Computed values

compound & symmetry & case & method & result & measured \\
\hline
WP2 & Cmc21 & - & r²SCAN+SOC & volume 15 Å³ per atom & volume 14.64 Å³/atom (diffraction) \\
LaPt$_2$Cd$_2$ & I4/mmm & on the lattice of LaPt2Sn2 & MS-PBEl & density of states within about 0.2 eV of the Fermi level 0.649 states/eV per atom & - \\